tetragonal Rh2SnV (I4/mmm, No. 139) by PBEsol → cell volume per atom 14.8 Å³ per atom; vs measured: volume = 15.04 Å³/atom (diffraction)
monoclinic As4LaPd4Sr(010) slab (C2/m, No. 12), 4.3 Å thick film by PBE → work function Φ 3.84 eV
orthorhombic Se3TeW2 (Pmn21, No. 31), 2D form, layer count 1 by r2SCAN → electron effective mass 0.49 m_0
monoclinic Au3CuSn4(100) slab (C2/m, No. 12), 10.8 Å thick film by PW91 → calculated E_gap 0.00 eV
β-AuTi3 (Pm-3n, No. 223), Hf_{Ti} defect, doped with 16.7% hafnium by r2SCAN → a-axis lattice constant 5.152 Å, ⟨d⟩ from the doped site to its 14 NNs 3.001 Å, change in average atomic volume 3.804 %
B2 CoAl (Pm-3m), (110) surface, 8.0 Å film by PBE → work function Φ 4.85 eV
Ti4Pt4Sn3Pb (P-43m) by PBE (remark: doubtful: it includes the strain energy of another functional's geometry) → ΔH_mix relative to TiPtSn (F-43m) and TiPtPb (F-43m) 0.094 meV/atom
θ-CuGa2 (P4/mmm), Fe substituting for Cu, 1 in 8 by LDA → N(E) within ~0.4 eV of EF 0.306 states/eV per atom
tetragonal Al2CoCu(110) slab (P4/mmm, No. 123), 4.0 Å thick film by PBE → N(E) within ~0.2 eV of EF 0.840 states/eV per atom
monoclinic As2Se3 (P21/c, No. 14), 2D form, 2L by HSE06 → calculated E_gap 1.82 eV; vs measured: bulk As2Se3 (P21/c): band gap = 1.8 eV
Co2Fe3, (0001)-oriented film, thickness ≈ 8 Å, indexed as {111} in the underlying cubic cell by PW91 → magnetic moment 2.30 μB/atom
monoclinic Al2In2N3P(010) slab (Cm, No. 8), 8.8 Å thick film by PBE+D3(BJ) (remark: doubtful: it includes the strain energy of another functional's geometry) → surface energy per unit area 1.19 J/m²